DFT results

Na3Ni11Co3O28 in P1
functional: r2SCAN+rVV10
ΔHf: -1.15 eV/atom

BeZrN2 in Pnma
functional: QSGW with the vertex
Eg (QSGW with vertex corrections): 3.59 eV
minimum vertical gap Eg,dir at the vertex-corrected QSGW level: 3.59 eV

Al2VO3(OH)3 in Pnma
functional: r2SCAN+U+rVV10
ΔHf: -2.38 eV/atom

LuCu5 in F-43m
functional: r²SCAN
bulk elastic modulus: 129 GPa

Cd2ZnI6 in Pm, treated as non-magnetic
functional: r2SCAN+rVV10
ΔHf: -0.65 eV/atom

BeNiO3 in R3m
functional: r2SCAN+rVV10
density: 4.37 g/cm³
formation energy with respect to competing phases: 74 meV per atom
cohesive energy per atom: 5.17 eV/atom

LiCdRe3N6 in R3
functional: HSE
theoretical min. direct gap: 1.04 eV

gold(III) fluoride in Cmcm
functional: r2SCAN+rVV10
V/N: 18.3 A^3/atom

Cs2Au2Se3 in C2/c
functional: HSE
theoretical band-gap energy: 2.13 eV

RbMo3O9 in C2/m
functional: r2SCAN+rVV10
net spin moment: 0.00 μB/atom

RbAg2F7 in Pnma
functional: r²SCAN
density: 4.30 g/cm³
formation energy with respect to competing phases: 18 meV per atom
cohesive energy per atom: 2.86 eV/atom

vacancy-ordered double perovskite rubidium hexabromostannate in Fm-3m
functional: GGA-PBE
theoretical min. direct gap: 1.32 eV

CaRu6B4 in P-6m2
functional: GGA-PBE
modulus of rigidity (G): 108 GPa
tensile modulus: 281 GPa

red lead in P-1
functional: r2SCAN+rVV10
ΔHf: -1.14 eV/atom
observed: Pb3O4 (P42/mbc): formation enthalpy = -172.4 kcal/mol (291 K)

litharge (lead(II) oxide)
functional: r2SCAN+rVV10
V/N: 19.8 A^3/atom
observed: volume = 19.84 Å³/atom (diffraction)

layered LiFeO2 in R-3m
functional: r2SCAN+U
net spin moment: 0.00 μB/atom

Ge2N2ICl in Pc
functional: rev-vdW-DF2
theoretical min. direct gap: 2.00 eV

fcc lanthanum trihydride
functional: mBJ
theoretical Eg^dir − Eg (mBJ): 0.21 eV

PdBrCl in I-4
functional: r2SCAN+rVV10
net spin moment: 0.00 μB/atom

YScF6 in Imma
functional: GGA-PBE
density: 2.22 g/cm³
formation energy with respect to competing phases: 26 meV per atom
cohesive energy per atom: 5.92 eV/atom

Na2Ga2Al2O7 in P1, treated as non-magnetic
functional: r2SCAN+U
density: 4.11 g/cm³

P4S3 in Pnma
functional: r2SCAN+D4
V/N: 24.6 A^3/atom

Ba2(NO3)(OH)3 in P-62m
functional: HSE
net spin moment: 0.00 μB/atom

KScV3O5 in P2/m
functional: r2SCAN+U
ΔHf: -2.49 eV/atom

MgCoF6 in R-3
functional: r2SCAN+U
density: 3.66 g/cm³
formation energy with respect to competing phases: -22 meV per atom

TmAgSn2Te4 in Cmmm
functional: HSEsol
density: 7.26 g/cm³
formation energy with respect to competing phases: 42 meV per atom

KTa(PO4)2 in C2/m
functional: r²SCAN
density: 3.78 g/cm³
formation energy with respect to competing phases: -6 meV per atom
cohesive energy per atom: 5.86 eV/atom

K2Mo3S13 in Cm
functional: r²SCAN
density: 2.76 g/cm³
formation energy with respect to competing phases: 70 meV per atom
cohesive energy per atom: 3.85 eV/atom

Ce2Lu2O7 in P-4m2
functional: r²SCAN
ΔHf: -3.66 eV/atom

Na2SnSi in C2/c
functional: r²SCAN
V/N: 27.0 A^3/atom

LiRhTiO4 in Ima2, no spin
functional: r²SCAN
V/N: 10.5 A^3/atom

NbPtGe in Pnma
functional: r²SCAN
ΔHf: -0.58 eV/atom